Simulation summary

Q: What does GFN1-xTB (tight binding) give for Mo₃PtS₇Te (Pm, no. 6) (+2.4% uniaxial strain along [100]) (remark: doubtful: it relaxed to a cell whose proportions differ from the given one's by over 8%)?
A: The mean atomic volume is 19 Å3/atom.

Task: estimate the HSE06+BSE result for Sr₂ScNbO₆ (P4/mcc, no. 124).
Answer: n at 589 nm including e–h interaction 2.268

Q: What does PBEsol give for Sn₅Si₄C₃ (Pm, no. 6) (on the lattice of Ge5Si4C3)?
A: The average DOS within approximately ±0.4 eV of the Fermi level is 0.171 states/eV per atom.

Q: What does rVV10 give for C₁₈Br₆ (Fdd2, no. 43) (at 3 GPa)?
A: The mean atomic volume is 17 Å3/atom.
Measurements on C18Br6 (Fdd2) at ambient pressure find a volume of 19.28 Å³/atom (150 K, diffraction).

Task: estimate the LAK result for CoNiAl₁₂ (P1̄, no. 2) (+2.4% uniaxial strain along [001]).
Answer: average DOS within approximately ±0.4 eV of the Fermi level 0.368 states/eV per atom

Q: What does HISS give for C13H10N4O5 (C2) (at 0.5 GPa)?
A: The theoretical band gap is 3.2 eV.

Q: What does HSE06 give for TiTaIrNi5 (Pmm2)?
A: The theoretical band gap is 0.0 eV.

Task: estimate the HSE06+D3 result for C5H5ClIN (P21/m) (-1.5% uniaxial strain along [001]).
Answer: theoretical Eg^dir 3.111 eV and harmonic mean of the directional hole effective masses 3.220 m_0